* MgLaCuP2 (space group P3m1): DFT-r2SCAN directional harmonic mean hole mass ⟨1/mh*⟩⁻¹ 0.418 m₀, Hill-averaged shear modulus GH 46.71 GPa, isotropic Young's modulus in the Voigt–Reuss–Hill (VRH) scheme 117.7 GPa, elastic constant C11 152.5 GPa, elastic constant C12 45.09 GPa
* tetragonal V-Ru-Zn compound VRu2Zn (space group P4/mmm, no. 123), at 16 gigapascals: r2SCAN+SOC calculated band gap 0.00 eV
* rhombohedral SrCa2TeO6 (space group R-3, no. 148): DFT-r2SCAN lattice parameter along the a axis 5.923 Å, lattice constant c 14.11 Å, mass per unit volume 4.549 g/cm^3, average nearest-neighbour interatomic distance 2.064 Å
* hexagonal Nb4VCN4 (space group P-6m2, no. 187): rSCAN calculated band gap 0.00 eV
* monoclinic MgCd2Ge3As6 (space group C2, no. 5): DFT-r2SCAN ΔEf -0.16 eV/atom
* monoclinic TlGaSSe (space group C2/m, no. 12), -1.5% axial strain in the [100] direction: DD-r2SCANH calculated smallest valence-to-conduction band gap at the same k-point 1.518 eV
* AgIn2SbTe2 (space group I-4m2): DFT-PBEsol ΔEf -0.16 eV/atom
* monoclinic Ir2Bi2SeS (space group P21, no. 4): r2SCAN+D3(BJ) volume 20.2 Å3/atom
* tetragonal scandium zirconium vanadium antimonide ScZrV2Sb2 (space group I4mm, no. 107): DFT-HSE06 electronic DOS in a window of about ±0.2 eV centered on the Fermi energy 0.419 states/eV per atom, Hill-averaged shear modulus GH 62.51 GPa, isotropic Young's modulus in the Voigt–Reuss–Hill (VRH) scheme 161.4 GPa, elastic constant C11 174.0 GPa, elastic constant C12 101.5 GPa, elastic constant C13 97.83 GPa
* monoclinic CuAgCdSiS2Te2 (space group C2, no. 5): DFT-r2SCAN lowest optical phonon frequency at Γ (imaginary shown as negative) 30.02 cm⁻¹
* monoclinic K2Na2SiO4 (space group C2/m, no. 12): DFT-r2SCAN lowest optical phonon frequency at Γ (imaginary shown as negative) -326.5 cm⁻¹
* rhombohedral strontium tantalum nitride SrTaN2 (space group R-3m, no. 166): DFT-r2SCAN mass per unit volume 9.347 g/cm^3, average nearest-neighbour interatomic distance 2.282 Å, lattice parameter along the a axis 3.221 Å, lattice constant c 17.59 Å, avg. NN distance at the Sr site (6 neighbors) 2.583 Å
* trigonal Pb2GeSi5 (space group P3m1, no. 156): r2SCAN-L volume 25.0 Å3/atom
* orthorhombic vanadium niobium carbide VNbC2 (space group Pmm2, no. 25): LDA (VWN) electronic DOS in a window of about ±0.2 eV centered on the Fermi energy 0.988 states/eV per atom, average Fermi velocity 2.557 10⁵ m/s
* trigonal Fe-Al compound Fe7Al2 (space group P-3m1, no. 164), biaxially strained by +1.2% in the (0001) plane: DFT-HSE06 calculated band gap 0.00 eV
* rhombohedral zinc indium selenide (ZnIn2Se4) (space group R3m, no. 160): vdW-DF-cx calculated band gap 0.00 eV [measured: ZnIn2Se4 (I-4): band gap 1.82 eV]
* orthorhombic Ti-Ga compound Ti2Ga (space group Immm, no. 71): DFT (LDA) calculated band gap 0.00 eV
* monoclinic BiSbSe2Te (space group P21/m, no. 11): vdW-DF-cx ΔEf -0.25 eV/atom
* trigonal Sr3S2Se (space group P-3m1, no. 164): DFT-PBEsol lowest optical phonon frequency at Γ (imaginary shown as negative) 84.52 cm⁻¹, average ε∞ 5.042, average κL at 300 K 6.806 W/m·K, κL (⊥ c, 300 K) 6.831 W/m·K, c-axis κ_lat at 300 K 6.756 W/m·K, average κL at 300 K (isotopically pure) 6.923 W/m·K
* trigonal rubidium lithium aluminum fluoride Rb2LiAlF6 (space group P-3m1, no. 164), biaxially strained by -2% in the (11-20) plane: PET-MAD-S 1.6 (machine-learned potential) lowest optical phonon frequency at Γ (imaginary shown as negative) 63.24 cm⁻¹
* hexagonal lithium strontium arsenide LiSrAs (space group P63/mmc, no. 194): DFT (LDA) volume 22.3 Å3/atom [measured: LiSrAs (Pnma): volume 23.13 Å³/atom (295 K, diffraction)]
* rhombohedral indium aluminum phosphide In3AlP4 (space group R3m, no. 160), cell parameters taken from In3AlAs4: HISS calculated smallest valence-to-conduction band gap at the same k-point 1.685 eV [measured: In3AlP4 (alloy, P63mc): band gap 2.05 eV (nanostructure, 300 K, cathodoluminescence)]
* monoclinic rubidium chloride RbCl2 (space group C2/m, no. 12): PET-OMAD-S (machine-learned potential) ΔEf -1.39 eV/atom
* tetragonal Ga2AlPAs2 (space group I-4m2, no. 119), biaxially strained by +1.6% in the (001) plane: PET-OMAD-S (machine-learned potential) average κL at 300 K 30.56 W/m·K, κL (⊥ c, 300 K) 34.56 W/m·K, average κL at 300 K (isotopically pure) 31.16 W/m·K
* CuAu2AsSe4 (space group I-42m): MACE-MPA-0 (machine-learned potential) volume 25.1 Å3/atom
* tetragonal Fe-Ir compound FeIr3 (space group P4/mmm, no. 123), biaxially strained by +1.2% in the (110) plane: DFT-PBEsol volume 13.6 Å3/atom
* Ti2TaNbGe4As4 (space group I4mm): TM volume 16.4 Å3/atom
* rhombohedral hafnium disulphide (HfS2) (space group R-3m, no. 166), +0.5% axial strain in the [0001] direction: r2SCAN+D3(BJ) volume 22.8 Å3/atom
* rhombohedral CaAl2B2O7 (space group R32, no. 155): PET-MAD-S 1.6 (machine-learned potential) compression modulus 104 GPa
* orthorhombic cadmium tin selenide Cd4SnSe5 (space group Imm2, no. 44): r2SCAN+D3(BJ) ΔEf -0.59 eV/atom
* tetragonal Sc-Ni-Ga compound Sc2NiGa (space group P4/mmm, no. 123): MACE-MPA-0 (machine-learned potential) ΔEf -0.56 eV/atom
* Gd5ScTeO12 (space group P1): MACE-MPA-0 (machine-learned potential) isotropic aggregate VS 2.886 km/s, Debye temperature ΘD from the average sound velocity 397.7 K